| Compound | Space group | Case | Method | Result | lab value |
|---|---|---|---|---|---|
| orthorhombic zirconium digermanide (ZrGe2) | Fddd, #70 | - | DFT-HSE06 | density of states within about 0.2 eV of the Fermi level 0.267 states/eV per atom | - |
| rhombohedral BiAlO3 | R3c | +0.8% biaxial strain in the (11-20) plane | optB88-vdW | volume 11.7 Å³ per atom | - |
| rhombohedral HfMo2Si2C5 | R3m, #160 | - | PET-OMat-S (machine-learned potential) | volume 12.6 Å³ per atom | - |
| tetragonal InRh2NiC | P4/mmm, #123 | - | DFT-HSE06 | formation energy -0.26 eV per atom | - |
| B3 calcium oxide | - | - | AM05 | static dielectric constant 7.2 | CaO (Fm-3m): static permittivity = 11.95 (298 K) |
| tetragonal ordered Mg0.4Cd0.6Te | I-4m2, #119 | [100] axis strained uniaxially by +1.6% | PET-OMat-S (machine-learned potential) | energy relative to the unstrained cell 1.063 meV/atom; uniaxial stress, positive in tension 0.593 GPa | - |
| trigonal PdAuIn2 | P-3m1, #164 | - | DFT-r2SCAN | density of states within about 0.2 eV of the Fermi level 0.406 states/eV per atom; mean Fermi velocity 9.548 10⁵ m/s; Drude plasma energy (mean over directions) 7.509 eV; Drude plasma energy (in the basal plane) 8.297 eV; Drude plasma energy (along c) 5.607 eV; resistivity times mean free path, ρλ (mean over directions) 10.04 10⁻¹⁶ Ω m² | - |
| orthorhombic AgCNS | Pnnm | -3% biaxial strain in the (001) plane, other dimensions held | M05-2X | calculated band gap 6.09 eV | AgCNS (C2/c): band gap = 3.4 eV (powder, nanostructure, diffuse reflectance) |
| monoclinic MgBi2F8 | C2/m, #12 | - | PET-MAD-S 1.6+D3(BJ) (machine-learned potential) | shear modulus (Hill average) 31.24 GPa; Young's modulus (Hill average) 82.45 GPa; highest zone-centre vibration of the computed cell 536.8 cm⁻¹; Poisson's ratio (Hill average) 0.319 | - |
| tetragonal Ba4Ge3O10 | I4/mmm, #139 | - | rigid-ion Morse (force field) | lowest optical phonon at the zone centre (negative if imaginary) 62.17 cm⁻¹ | - |
| tetragonal FePd3 | I4/mmm, #139 | - | OFR2 | magnetic moment 1.02 μB per atom | FePd3 (Cu3Au type (L1_2), Pm-3m): saturation moment per atom = 0.975 μB |
| Ca4SSe3 | Cmmm | -2.4% biaxial strain in the (001) plane | DFT-PBEsol | volume 23.7 Å³ per atom | - |
| 4Ha-tantalum diselenide | - | -3% (0001) biaxial strain, out-of-plane dimension fixed | DFT (LDA) | density of states within about 0.4 eV of the Fermi level 0.665 states/eV per atom | - |
| Pb4SSe2Te | Cmmm | - | DFT-r2SCAN | formation energy -0.63 eV per atom | - |
| AuH4WNS4 | I-4 | - | HSE06+D3(BJ) | formation energy -0.41 eV per atom | - |
| tetragonal ordered TiPtGe0.5Si0.5 | P-4m2, #115 | biaxially strained by -2.4% in the (001) plane | DFT (LDA) | calculated smallest direct gap 0.777 eV | - |
| B4N3P | Cm | -0.5% biaxial strain in the (001) plane | evGW0@r2SCAN | calculated band gap 1.97 eV | - |
| tetragonal NbTiGe | I4/mmm, #139 | - | DFT-PBEsol | elastic constant C33 320.8 GPa; elastic constant C44 77.48 GPa; Poisson's ratio (Hill average) 0.298; longitudinal speed of sound in a polycrystal 6.095 km/s; transverse speed of sound in a polycrystal 3.271 km/s; elastic Debye temperature 431.6 K | - |
| tetragonal Cs2CoCl4F2 | I4/mmm, #139 | - | DFT-PBEsol | magnetic moment 0.11 μB per atom | - |
| orthorhombic ordered Ga0.75Al0.25P0.25As0.75 | Pmm2, #25 | [010] axis strained uniaxially by +1.5% | PET-OMat-S (machine-learned potential) | energy relative to the unstrained cell 1.686 meV/atom; uniaxial stress, positive in tension 1.537 GPa | - |
| monoclinic PtAu2 | C2/m, #12 | [100] axis strained uniaxially by -1.2% | DFT-r2SCAN | lattice constant a 8.961 Å; lattice constant b 4.079 Å; lattice constant c 5.746 Å; density 19.53 g/cm³; mean distance to the nearest neighbour 2.839 Å; shortest distance from Au to its first shell of neighbours 2.826 Å | - |
| CsRb3S2 | P-4m2 | - | DFT-PBEsol | static dielectric constant 6.6 | - |
| beta-tin nitride | - | - | DFT-PBEsol | elastic constant C44 33.76 GPa; highest zone-centre vibration of the computed cell 760.8 cm⁻¹; Poisson's ratio (Hill average) 0.375; Vickers hardness (empirical estimate) 4.751 GPa; longitudinal speed of sound in a polycrystal 5.158 km/s; transverse speed of sound in a polycrystal 2.310 km/s | Sn3N4 (Fd-3m): nanoindentation hardness = 13 GPa (polycrystal, load 0.003 N, nanoindentation) |
| trigonal SrWF6 | P312, #149 | - | DFT-r2SCAN | volume 16.9 Å³ per atom | - |